Calculated properties

We ran GW (G0W0@PBE) on monoclinic WSSe (space group Pm) (-3.6% biaxial strain in the (001) plane) and found that its calculated band gap is 1.30 eV. As measured, WSSe (P3m1) has an optical gap of 1.9 eV (film, 1 layer, 0 K, photoluminescence). We ran r2SCAN+D3(BJ) on InB5N3P3 (space group Amm2) and found that its volume is 13.6 Å³ per atom. When AlPO4 (space group P63mc) (-2.4% biaxial strain in the (0001) plane) is calculated with PBE+D4, the hole mass (harmonic mean over directions) is 1.564 m_e, the energy relative to the unstrained cell is 13.00 meV/atom and the mean in-plane stress, positive in tension is -4.865 GPa. We ran DFT-PBEsol on hexagonal ordered Ni2Ge0.5Si0.5 (space group P-6m2) and found that its density of states within about 0.2 eV of the Fermi level is 0.578 states/eV per atom. We ran DFT-PBE on monoclinic ordered Ta1.5Nb1.5CN2 (space group Pm) (-0.5% biaxial strain in the (010) plane) and found that its lattice constant a is 5.197 Å, its lattice constant b is 5.881 Å, its lattice constant c is 5.273 Å, its density is 10.67 g/cm³, its mean distance to the nearest neighbour is 2.094 Å and its shortest distance from Ta to its first shell of neighbours is 2.036 Å. We ran DFT-PBE on hexagonal Na2SeO (space group P-6m2) (at 10 GPa) and found that its volume is 15.7 Å³ per atom. We ran DFT-PBEsol on hexagonal KZnAs (space group P6_3/mmc) and found that its energy of formation is -0.44 eV per atom. We ran DFT-PBE on tetragonal ordered Ba0.5Ca0.5TiO3 (space group P4/mmm) (-1.6% biaxial strain in the (110) plane) and found that its energy relative to the unstrained cell is 7.434 meV/atom and its mean in-plane stress, positive in tension is -6.011 GPa.